DFT results

[PBEsol] tetragonal Pt2NBr (P-4m2, tetragonal), on the lattice of Pt2NI: ⟨d_NN⟩ = 2.217 Å, average distance from the Br site to its 4 nearest neighbors = 2.634 Å
[PET-OMat-S (machine-learned potential)] monoclinic TiNb2MoN4 (P2/m, monoclinic): ΔE_f = -1.0 eV/atom
[LDA] CaHgSnSe3 (P-6) (remark: doubtful: the gap is so narrow that the bands may be inverted): effective mass of electrons = 1.17 m_0
[r2SCAN] Ga2SbAsSe3Te3, sheet (remark: doubtful): ionization potential (IP) = 5.5 eV
[revPBE] WMoS2Se2 (Pm), -1.5% biaxial strain in the (001) plane: hole conductivity effective mass (directional harmonic mean) = 0.814 m_0
[r2SCAN] orthorhombic Sr2BiNbO6 (Amm2, orthorhombic): hole conductivity effective mass (directional harmonic mean) = 1.528 m_0
[revPBE] tetragonal CaAl2HfO6 (P4/mmm, tetragonal): average volume per atom = 10 Å3/atom
[r2SCAN] tetragonal La3Mn3Al2C2 (P-4m2, tetragonal): density of states within about 0.2 eV of the Fermi energy = 0.619 states/eV per atom, degree of spin polarisation around E_F = -14.21 %, max. atomic spin moment m_s = 3.868 μ_B
[revPBE] tetragonal CaMnSi (P4/nmm, tetragonal), +0.75% uniaxial strain along [001]: magnetization M = 0.7 Bohr magnetons per atom
[r2SCAN] orthorhombic SnSi3O8 (Immm, orthorhombic): average ε_∞ = 3.479, mean long-wavelength refractive index = 1.865
[PBE] simple cubic As: average volume per atom = 20 Å3/atom; vs observed: As (R-3m): volume 21.33 Å³/atom (78 K, diffraction)
[LDA] NbZrTi2Si8 (Amm2): density of states within about 0.4 eV of the Fermi energy = 0.350 states/eV per atom